- SiTe2O8 (P2): Boltzmann equation in the hybrid HSE06 ratio of coherences' conductivity κ_C to total lattice thermal conductivity at 300 K (Boltzmann equation, HSE06) 4.59 %, ratio of largest to smallest principal lattice thermal conductivity at 300 K from the phonon Boltzmann equation at the HSE06 level 3.62, HSE06 lattice thermal conductivity along the least conductive direction at 300 K 4.60 W/(m K), avg. phonon linewidth/frequency (300 K, BTE, HSE06) 0.82 %, direction-averaged lattice thermal conductivity κ_lat at 300 K from the HSE06 phonon BTE 12.56 W/(m K)
- κ-Al2O3: Boltzmann equation in the hybrid HSE06 ratio of coherences' conductivity κ_C to total lattice thermal conductivity at 300 K (Boltzmann equation, HSE06) 13.48 %, ratio of largest to smallest principal lattice thermal conductivity at 300 K from the phonon Boltzmann equation at the HSE06 level 1.45, κ_L along the lowest-κ direction at 300 K (HSE06, BTE) 7.02 W/(m K), avg. phonon linewidth/frequency (300 K, BTE, HSE06) 1.21 %, direction-averaged lattice thermal conductivity κ_lat at 300 K from the HSE06 phonon BTE 8.35 W/(m K), average lattice thermal conductivity at 300 K for a grain size of 20 nm (HSE06) 4.3 W/(m K); vs experiment: Al2O3 (trigonal, R-3c): thermal conductivity 35 W/(m K)
- PbFCl-type LaSF: Boltzmann equation in the hybrid HSE06 ratio of coherences' conductivity κ_C to total lattice thermal conductivity at 300 K (Boltzmann equation, HSE06) 4.24 %, ratio of largest to smallest principal lattice thermal conductivity at 300 K from the phonon Boltzmann equation at the HSE06 level 1.06, κ_L along the lowest-κ direction at 300 K (HSE06, BTE) 3.94 W/(m K), HSE06 average phonon linewidth-to-frequency ratio at 300 K 2.4 %, direction-averaged lattice thermal conductivity κ_lat at 300 K from the HSE06 phonon BTE 4.11 W/(m K)
- Cu2CdSiTeSe3 (Cm): Boltzmann equation in the hybrid HSE06 ratio of coherences' conductivity κ_C to total lattice thermal conductivity at 300 K (Boltzmann equation, HSE06) 3.42 %, ratio of largest to smallest principal lattice thermal conductivity at 300 K from the phonon Boltzmann equation at the HSE06 level 1.14, κ_L along the lowest-κ direction at 300 K (HSE06, BTE) 2.87 W/(m K), avg. phonon linewidth/frequency (300 K, BTE, HSE06) 3.46 %, HSE06 lattice thermal conductivity κ_lat at 300 K, averaged over x, y and z 3.13 W/(m K)
- marcasite FeS2 (Pnnm): Boltzmann equation in the hybrid HSE06 ratio of coherences' conductivity κ_C to total lattice thermal conductivity at 300 K (Boltzmann equation, HSE06) 0.10 %, ratio of largest to smallest principal lattice thermal conductivity at 300 K from the phonon Boltzmann equation at the HSE06 level 1.36, κ_L along the lowest-κ direction at 300 K (HSE06, BTE) 67.59 W/(m K), HSE06 average phonon linewidth-to-frequency ratio at 300 K 0.1 %, HSE06 lattice thermal conductivity κ_lat at 300 K, averaged over x, y and z 77.35 W/(m K); vs experiment: FeS2 (Pa-3): thermal conductivity 48 W/(m K) (300 K, steady-state longitudinal heat flow)
- 4H-GaN (P63mc): Boltzmann equation in the hybrid HSE06 ratio of coherences' conductivity κ_C to total lattice thermal conductivity at 300 K (Boltzmann equation, HSE06) 0.07 %, ratio of largest to smallest principal lattice thermal conductivity at 300 K from the phonon Boltzmann equation at the HSE06 level 1.14, κ_L along the lowest-κ direction at 300 K (HSE06, BTE) 163.31 W/(m K), avg. phonon linewidth/frequency (300 K, BTE, HSE06) 0.17 %, HSE06 lattice thermal conductivity κ_lat at 300 K, averaged over x, y and z 178.7 W/(m K); vs experiment: GaN (wurtzite, P63mc): thermal conductivity 2.3 W/(cm K)
- monoclinic V3IrO9 (C2/c): Boltzmann equation in the hybrid HSE06 ratio of coherences' conductivity κ_C to total lattice thermal conductivity at 300 K (Boltzmann equation, HSE06) 40.12 %, κ_lat anisotropy (most conductive over least conductive direction) at T = 300 K in HSE06 1.3, HSE06 lattice thermal conductivity along the least conductive direction at 300 K 1.43 W/(m K), HSE06 average phonon linewidth-to-frequency ratio at 300 K 5.7 %, direction-averaged lattice thermal conductivity κ_lat at 300 K from the HSE06 phonon BTE 1.62 W/(m K)
- NiGeO3 (R-3): Boltzmann equation in the hybrid HSE06 ratio of coherences' conductivity κ_C to total lattice thermal conductivity at 300 K (Boltzmann equation, HSE06) 1.86 %, HSE06 average phonon linewidth-to-frequency ratio at 300 K 1.3 %
- tetragonal Be2GeSiN4 (I-4): Boltzmann equation in the hybrid HSE06 ratio of coherences' conductivity κ_C to total lattice thermal conductivity at 300 K (Boltzmann equation, HSE06) 0.08 %, ratio of largest to smallest principal lattice thermal conductivity at 300 K from the phonon Boltzmann equation at the HSE06 level 1.22, κ_L along the lowest-κ direction at 300 K (HSE06, BTE) 92.21 W/(m K), avg. phonon linewidth/frequency (300 K, BTE, HSE06) 0.18 %, HSE06 lattice thermal conductivity κ_lat at 300 K, averaged over x, y and z 99.0 W/(m K)
- tetragonal ZnNaSb (P4/nmm): Boltzmann equation in the hybrid HSE06 ratio of coherences' conductivity κ_C to total lattice thermal conductivity at 300 K (Boltzmann equation, HSE06) 9.00 %, avg. phonon linewidth/frequency (300 K, BTE, HSE06) 4.10 %
- ScGa2RhO6 (P-1): Boltzmann equation in the hybrid HSE06 ratio of coherences' conductivity κ_C to total lattice thermal conductivity at 300 K (Boltzmann equation, HSE06) 1.35 %, ratio of largest to smallest principal lattice thermal conductivity at 300 K from the phonon Boltzmann equation at the HSE06 level 1.58, κ_L along the lowest-κ direction at 300 K (HSE06, BTE) 20.60 W/(m K), avg. phonon linewidth/frequency (300 K, BTE, HSE06) 0.71 %, HSE06 lattice thermal conductivity κ_lat at 300 K, averaged over x, y and z 25.9 W/(m K)
- orthorhombic CaGe2O5: Boltzmann equation in the hybrid HSE06 ratio of coherences' conductivity κ_C to total lattice thermal conductivity at 300 K (Boltzmann equation, HSE06) 6.28 %, ratio of largest to smallest principal lattice thermal conductivity at 300 K from the phonon Boltzmann equation at the HSE06 level 1.52, κ_L along the lowest-κ direction at 300 K (HSE06, BTE) 7.18 W/(m K), avg. phonon linewidth/frequency (300 K, BTE, HSE06) 1.33 %, HSE06 lattice thermal conductivity κ_lat at 300 K, averaged over x, y and z 9.6 W/(m K)
- orthorhombic Be2PN3 (Pnma): Boltzmann equation in the hybrid HSE06 ratio of coherences' conductivity κ_C to total lattice thermal conductivity at 300 K (Boltzmann equation, HSE06) 0.42 %, ratio of largest to smallest principal lattice thermal conductivity at 300 K from the phonon Boltzmann equation at the HSE06 level 1.35, κ_L along the lowest-κ direction at 300 K (HSE06, BTE) 81.39 W/(m K), avg. phonon linewidth/frequency (300 K, BTE, HSE06) 0.26 %, direction-averaged lattice thermal conductivity κ_lat at 300 K from the HSE06 phonon BTE 99.22 W/(m K), average lattice thermal conductivity at 300 K for a grain size of 20 nm (HSE06) 18.2 W/(m K)
- monoclinic Mo2ScO6 (P2_1): Boltzmann equation in the hybrid HSE06 ratio of coherences' conductivity κ_C to total lattice thermal conductivity at 300 K (Boltzmann equation, HSE06) 6.57 %, HSE06 average phonon linewidth-to-frequency ratio at 300 K 1.9 %